Computed values

Task: estimate the r2SCAN meta-GGA result for Zr3MnO (Pm-3m) (remark: without LO-TO splitting).
Answer: highest optical phonon frequency at Γ 513 1/cm

Task: estimate the r2SCAN meta-GGA result for Ge5SSe2Te2 (#160) (+1% biaxial strain in the (0001) plane) (remark: without LO-TO splitting).
Answer: highest optical phonon frequency at Γ 237 1/cm

Task: estimate the GGA-PBEsol result for BiTeS (#12) (+1.2% uniaxial strain along [010]) (remark: without LO-TO splitting).
Answer: highest optical phonon frequency at Γ 184 1/cm

Q: What does GGA-PBEsol give for LuAl2N3 (#44) (remark: without LO-TO splitting)?
A: The highest optical phonon frequency at Γ is 680 1/cm.

Q: What does GGA-PBEsol give for Ga3AlPAs3 (#25) (remark: without LO-TO splitting)?
A: The highest optical phonon frequency at Γ is 414 1/cm.

Task: estimate the GGA-PBEsol result for VHfNbC3 (#164) (remark: without LO-TO splitting).
Answer: highest optical phonon frequency at Γ 705 1/cm

Task: estimate the HSE06+D3 result for tungstenite (WS2) (#194) (remark: without LO-TO splitting).
Answer: highest optical phonon frequency at Γ 460 1/cm
When it is measured, the highest zone-centre phonon is 438.3 cm⁻¹ (powder, 300 K, infrared reflectance).

Task: estimate the GGA-PBEsol result for BaSr2Zn3O6 (#5) (remark: without LO-TO splitting).
Answer: highest optical phonon frequency at Γ 621 1/cm

Task: estimate the r2SCAN meta-GGA result for MnCo3Ga4 (#123) (remark: doubtful: the cells may be in different spin or electronic states, so their differences needn't come from the stated change; without LO-TO splitting).
Answer: highest optical phonon frequency at Γ 253 1/cm

Task: estimate the GGA-PBEsol result for Ta2TiVN4 (#99) (remark: without LO-TO splitting).
Answer: highest optical phonon frequency at Γ 679 1/cm

Q: What does GGA-PBEsol give for V3Pd2 (#139) (on the lattice of V3Au2) (remark: without LO-TO splitting)?
A: The highest optical phonon frequency at Γ is 296 1/cm.

Q: What does GGA-PBEsol give for CaMn2Bi2 (#11) (remark: not the ground state; without LO-TO splitting)?
A: The highest optical phonon frequency at Γ is 219 1/cm.

Q: What does CHGNet 0.3.0 (machine-learned potential) give for In4N2PSb (P3m1) (-2% biaxial strain in the (0001) plane) (remark: doubtful: it relaxed to a cell whose proportions differ from the given one's by over 8%; without LO-TO splitting)?
A: The highest optical phonon frequency at Γ is 399 1/cm.

Task: estimate the PET-OMat-S (machine-learned potential) result for AlB2PAs2 (Imm2) (+1.2% uniaxial strain along [010]) (remark: without LO-TO splitting).
Answer: highest optical phonon frequency at Γ 675 1/cm

Task: estimate the GAM result for In3Al2P2Sb3 (#160) (remark: without LO-TO splitting).
Answer: highest optical phonon frequency at Γ 403 1/cm

Q: What does GGA-PBEsol give for ordered Mg0.75Zn0.25S (#121) (on the lattice of Mg3ZnSe4) (remark: without LO-TO splitting)?
A: The highest optical phonon frequency at Γ is 279 1/cm.

Task: estimate the HISS result for BaAg2SnO4 (I222) (remark: without LO-TO splitting).
Answer: highest optical phonon frequency at Γ 678 1/cm

Task: estimate the r2SCAN meta-GGA result for BaSrSeSO8 (P3m1) (-0.5% biaxial strain in the (10-10) plane) (remark: without LO-TO splitting).
Answer: highest optical phonon frequency at Γ 1161 1/cm

Task: estimate the DFT-LDA result for Al2Se5 (#12) (-3% uniaxial strain along [010]) (remark: without LO-TO splitting).
Answer: highest optical phonon frequency at Γ 454 1/cm

Task: estimate the r2SCAN meta-GGA result for BaPbWO6 (#149) (remark: without LO-TO splitting).
Answer: highest optical phonon frequency at Γ 765 1/cm

Q: What does r2SCAN meta-GGA give for Zr2CoRh (#123) (remark: without LO-TO splitting)?
A: The highest optical phonon frequency at Γ is 240 1/cm.

Task: estimate the GGA-PBEsol result for LiScSTe (#156) (on the lattice of LiLuSTe) (remark: without LO-TO splitting).
Answer: highest optical phonon frequency at Γ 350 1/cm

Q: What does DFT-LDA give for BiPSe2I2 (#6) (remark: without LO-TO splitting)?
A: The highest optical phonon frequency at Γ is 306 1/cm.

Task: estimate the rev-vdW-DF2 result for Ti2Ir (#139) (remark: without LO-TO splitting).
Answer: highest optical phonon frequency at Γ 354 1/cm

Task: estimate the GGA-PBEsol result for ThCr2Si2-type LaNi2As2 (+0.75% biaxial strain in the (001) plane) (remark: without LO-TO splitting).
Answer: highest optical phonon frequency at Γ 244 1/cm

Task: estimate the GGA-PBEsol result for Ti2VC2Si (P63mc) (remark: without LO-TO splitting).
Answer: highest optical phonon frequency at Γ 696 1/cm

Task: estimate the SevenNet-l3i5 (machine-learned potential) result for SrZrPd2 (#123) (remark: without LO-TO splitting).
Answer: highest optical phonon frequency at Γ 168 1/cm

Q: What does GGA-PBEsol give for Pd2Cu3In3 (#189) (remark: without LO-TO splitting)?
A: The highest optical phonon frequency at Γ is 202 1/cm.

Q: What does GGA-PBEsol give for CdGaAlSSe3 (#1) (remark: without LO-TO splitting)?
A: The highest optical phonon frequency at Γ is 412 1/cm.

Q: What does DFT-LDA give for TiMnRhGe (#216) (-0.8% biaxial strain in the (001) plane) (remark: without LO-TO splitting)?
A: The highest optical phonon frequency at Γ is 275 1/cm.

Q: What does r2SCAN meta-GGA give for ScAlN2 (P4/mmm) (remark: without LO-TO splitting)?
A: The highest optical phonon frequency at Γ is 654 1/cm.

Task: estimate the PET-MAD-S 1.6 (machine-learned potential) result for Hf4Al2CF (#164) (remark: without LO-TO splitting).
Answer: highest optical phonon frequency at Γ 629 1/cm